r2SCAN+rVV10 predicts that a hydrogen interstitial in HfHg2Se2 (space group P-3m1) has a net spin moment change of the simulation cell after inserting one hydrogen atom of 0.00 Bohr magnetons. HSE06 predicts that Mg15CaGe16AsN31 (space group P1) has a calculated band-gap energy (incl. SOC) of 3.38 eV. r²SCAN gives the GaBeZnPN4(110) surface (space group Pc) (remark: may be polar) an E_surf of 1.67 J m⁻². r²SCAN gives Ti3ScS6 (space group P-1) a ρ of 3.29 g/cm3, a signed distance to the hull of all other phases (positive above) of 29 meV atom⁻¹, a cohesive energy per atom of 5.33 eV/atom and a DOS at the Fermi level of 0.19 per eV per atom. r2SCAN+rVV10 predicts that YKSiS4 (space group P2_1) has a ρ of 2.79 g/cm3, a signed distance to the hull of all other phases (positive above) of -40 meV atom⁻¹ and a cohesive energy per atom of 4.86 eV/atom. HSE06 predicts that InNa3O3 (space group P-1) has a calculated VBM–CBM gap of 2.98 eV. HSEsol gives In6Ag7TlCs14Cl42 (space group R-3) a heat of formation of -1.53 eV/atom. HSE06 predicts that BiCa3BO3 (space group P6_3/mmc) has a calculated VBM–CBM gap of 2.56 eV. HSE06 gives WBa2O5 (space group Pnma) a calculated VBM–CBM gap of 4.27 eV. When it is measured, the band gap is 3.9 eV (powder, UV-vis diffuse reflectance). r2SCAN+rVV10 predicts that the ordered GeTe0.5Se0.5(0001) surface (space group R3m) has an E_surf of 0.16 J m⁻². r²SCAN gives PbLaGe (space group Cmcm) a volume per atom of 28.6 A^3/atom. r2SCAN+rVV10 gives the In2LiAsSe2(100) surface (space group I-4m2) an E_surf of 0.65 J m⁻². r2SCAN+rVV10 gives the tetragonal BiOI(001) surface an ionization potential of 6.60 eV. r2SCAN+rVV10 predicts that Ag2Pt2Sr5Sb4Cl2 (space group R-3m) has a shear modulus of 25 GPa and an E of 64 GPa. r²SCAN gives Sm63Ra (space group Fm-3m) a ρ of 7.34 g/cm3 and a DOS at the Fermi level of 1.26 per eV per atom. r²SCAN predicts that InCuPtNi (space group Pmmm) has a heat of formation of -0.26 eV/atom. r2SCAN+rVV10 predicts that the KB3C2N2(0001) surface (space group P-6) has an ionization potential of 2.49 eV. r2SCAN+rVV10 predicts that K2SbOF5 (space group Cm) has a volume per atom of 14.9 A^3/atom. HSE06 gives MnBiAgTeO6 (space group P2_1) a calculated smallest valence-to-conduction band separation at the same k-point of 3.32 eV, a calculated band-gap energy (incl. SOC) of 3.07 eV, a ρ of 7.73 g/cm3 and a signed distance to the hull of all other phases (positive above) of 90 meV atom⁻¹. HSE06 gives Hf3Ca4O10 (space group Pbca) a calculated VBM–CBM gap of 6.20 eV. r2SCAN+rVV10 predicts that the (100) surface of Li4TiSe4 (space group Pnma) has an E_surf of 0.34 J m⁻². r2SCAN+U gives the TaNi2K3O6(10-1) surface (space group C2/m) an E_surf of 0.56 J m⁻². r2SCAN+rVV10 gives SnZnLiSbO6 (space group R3) a hole density-of-states effective mass of 5.75 m_0, a smallest splitting between the lowest and next conduction bands near the conduction band minimum of 4.34 eV, a lightest principal electron mass of 0.30 m_0, a heaviest principal electron mass of 0.32 m_0, an energy of the next band above the CBM at the same k-point, relative to the CBM of 4.45 eV and a m_h* along the lightest direction of 2.84 m_0. rev-vdW-DF2 gives MoTaSe (space group P4/nmm) a heat of formation of -0.34 eV/atom. HSE06 gives LaCs2Sb4O12F (space group R-3) a calculated VBM–CBM gap of 4.13 eV. r²SCAN predicts that Ta2N3 (space group P-4m2) (remark: with most of the surface rearranged) has an average surface energy of the equilibrium crystal shape of 1.86 J m⁻², a percentage of total facet area from the dominant form in the equilibrium morphology of 52 %, a flatness of the minimum-surface-energy crystal shape of 1.11, an elongation of the equilibrium crystal habit of 1, an equilibrium crystal shape (ECS) sphericity Ψ of 0.93 and a formation energy of a 5-nanometer particle of -1.095 eV/atom. r²SCAN gives the HfAc2S5(011) surface (space group Pnma) an E_surf of 0.56 J m⁻². r²SCAN gives interstitial He in YZr2N (space group Cmmm) a net spin moment change of the simulation cell after inserting one helium atom of 0.00 Bohr magnetons. r²SCAN predicts that ZnMo3S4 (space group P1) has a shear modulus of 45 GPa and an E of 116 GPa. r²SCAN predicts that ThB2C (space group R-3m) has a ρ of 8.89 g/cm3, a signed distance to the hull of all other phases (positive above) of -6 meV atom⁻¹, a cohesive energy per atom of 7.08 eV/atom and a DOS at the Fermi level of 0.17 per eV per atom. HSE06 predicts that LiWO3 (space group P-1) has a calculated smallest valence-to-conduction band separation at the same k-point of 2.27 eV and a calculated band-gap energy (incl. SOC) of 2.21 eV. HSE06 predicts that NbSnBaKO6 (space group F-43m) has a calculated smallest valence-to-conduction band separation at the same k-point of 4.88 eV and a calculated band-gap energy (incl. SOC) of 4.83 eV.